Computed values

DFT (LDA) run on L12 ScGa3 (remark: doubtful) finished: density of states within about 0.2 eV of the Fermi level = 0.435 states/eV per atom, mean Fermi velocity = 6.038 10⁵ m/s
DFT (PBE) run on SnSe, freestanding sheet, -0.75% in-plane biaxial strain finished: mean distance to the nearest neighbour = 2.726 Å, height between the outermost atoms = 2.730 Å, shortest distance from Se to its first shell of neighbours = 2.726 Å, longest distance from Se to its first shell of neighbours = 3.029 Å
GFN1-xTB (tight binding) run on PdNi3Si4 [No. 6], biaxially strained by +0.75% in the (100) plane (remark: doubtful: it relaxed to a cell whose proportions differ from the given one's by over 8%) finished: energy relative to the unstrained cell = 0.791 meV/atom, mean in-plane stress, positive in tension = 0.715 GPa
PET-OMat-S (machine-learned potential) run on GeSi2N4 [No. 160], +3% [0001] uniaxial strain, lateral dimensions fixed finished: energy relative to the unstrained cell = 15.26 meV/atom, uniaxial stress, positive in tension = 17.67 GPa
WC run on SrPbZr2O6 [No. 121] (remark: doubtful) finished: hole mass (harmonic mean over directions) = 1.732 m_e
DFT (PBEsol) run on Cd4HgSe5 [No. 82] finished: volume = 28.3 Å³ per atom
DFT (LDA) run on MoSb [No. 194] finished: density of states within about 0.2 eV of the Fermi level = 0.666 states/eV per atom, mean Fermi velocity = 4.006 10⁵ m/s
DFT (PBE) run on cubic PbTiO3 (remark: doubtful) finished: mean electron mass = 0.70 electron masses
HSE06@PBE run on beta-Li3PO4 finished: calculated smallest direct gap = 7.799 eV [experiment: Li3PO4 (Pnma): optical gap 8.16 eV (single crystal, 293 K, optical absorption edge at K = 100 cm-1)]
PW91+U run on HgMnSeTe [No. 156] finished: volume = 31.9 Å³ per atom
DFT (r2SCAN) run on damiaoite (PtIn2) finished: volume = 21.8 Å³ per atom [experiment: volume 21.48 Å³/atom (diffraction)]
DFT (PBEsol) run on In2AlGaO6 [No. 146], biaxially strained by -1% in the (0001) plane finished: calculated band gap = 2.22 eV
MACE-MPA-0 (machine-learned potential) run on Cd3PAs [No. 67] finished: shear modulus (Hill average) = 15.69 GPa, Young's modulus (Hill average) = 42.56 GPa, Poisson's ratio (Hill average) = 0.356, longitudinal speed of sound in a polycrystal = 3.511 km/s, transverse speed of sound in a polycrystal = 1.659 km/s, elastic Debye temperature = 188.1 K
DFT (PBEsol) run on CdZnTe2 [No. 160], biaxially strained by -4.5% in the (0001) plane finished: lattice constant a = 4.222 Å, lattice constant c = 22.53 Å, density = 6.202 g/cm³, mean distance to the nearest neighbour = 2.635 Å, shortest distance from Zn to its first shell of neighbours = 2.602 Å, longest distance from Zn to its first shell of neighbours = 2.603 Å
DFT (PBE) run on Au2BiSbTe4 [No. 9] finished: density = 8.201 g/cm³, mean distance to the nearest neighbour = 2.789 Å, lattice constant a = 14.67 Å, lattice constant b = 4.690 Å, lattice constant c = 14.68 Å, β of the conventional cell = 97.83 °
DFT (PBE) run on MgZnO2 [No. 160], biaxially strained by +3% in the (0001) plane finished: energy relative to the unstrained cell = 15.98 meV/atom, mean in-plane stress, positive in tension = 6.853 GPa
DFT (PBEsol) run on 14H-SiC [P3m1], +0.8% uniaxial strain along [1-100] finished: calculated band gap = 1.64 eV [experiment: unstrained SiC (4H, P63mc): band gap 3.23 eV (approximate)]
PET-OMat-S (machine-learned potential) run on Hg5S3Te2 [R3m] finished: volume = 30.9 Å³ per atom
DFT (PBEsol) run on Pb3ZrHfSnO9 [Pm], -0.5% uniaxial strain along [100] finished: hole mass (harmonic mean over directions) = 0.762 m_e, energy relative to the unstrained cell = 0.226 meV/atom, uniaxial stress, positive in tension = -0.797 GPa
PET-MAD-S 1.6 (machine-learned potential) run on Cd2Zn6S7Se [No. 8], biaxially strained by +1.5% in the (010) plane finished: energy relative to the unstrained cell = 3.567 meV/atom, mean in-plane stress, positive in tension = 1.774 GPa
PET-OMat-S+D3(BJ) (machine-learned potential) run on ZrSnS3Se [No. 156], uniaxial strain ε = -1.5% along [1-100] finished: volume = 22.6 Å³ per atom
GFN1-xTB (tight binding) run on hcp Rh [No. 194], at 1.5 GPa finished: volume = 14.3 Å³ per atom [experiment: Rh (Fm-3m) at ambient pressure: volume 13.75 Å³/atom (diffraction)]
PET-OMat-S (machine-learned potential) run on InGaSb2 [No. 156], biaxially strained by -3% in the (0001) plane finished: volume = 31.9 Å³ per atom
PBE+D3(BJ) run on CdI2-type HfS2, biaxially strained by -1.2% in the (0001) plane finished: volume = 21.1 Å³ per atom
DFT (PBE) run on Ag2Se [No. 225], biaxially strained by +2.4% in the (001) plane finished: energy relative to the unstrained cell = 0.955 meV/atom, mean in-plane stress, positive in tension = 0.449 GPa
DFT (LDA) run on MoAg [No. 65], uniaxial strain ε = +2.4% along [100] finished: density of states within about 0.2 eV of the Fermi level = 0.666 states/eV per atom, mean Fermi velocity = 5.894 10⁵ m/s
rev-vdW-DF2 run on tetragonal FeTe finished: Drude plasma energy (along c) = 3.406 eV, resistivity times mean free path, ρλ (mean over directions) = 20.36 10⁻¹⁶ Ω m², resistivity times mean free path, ρλ (in the basal plane) = 21.82 10⁻¹⁶ Ω m², resistivity times mean free path, ρλ (along c) = 17.96 10⁻¹⁶ Ω m²
DFT (PBE) run on Zr2GeSiO8 [No. 82] finished: calculated band gap = 3.97 eV
SevenNet-0 (machine-learned potential) run on CuCd2ZnO4 [No. 6] finished: energy of formation = -0.95 eV per atom
DFT (PBEsol) run on MnFe2PdB2 [No. 35], biaxially strained by +3% in the (100) plane finished: net moment = 0.84 μB per atom
revPBE run on cubic ZnS finished: bulk modulus = 64 GPa [experiment: bulk modulus 76.6 GPa (β)]
MACE-MPA-0 (machine-learned potential) run on HgS [P63mc], started as P63mc (form 1) finished: volume = 27.1 Å³ per atom [experiment: HgS (F-43m): volume 25.05 Å³/atom (diffraction)]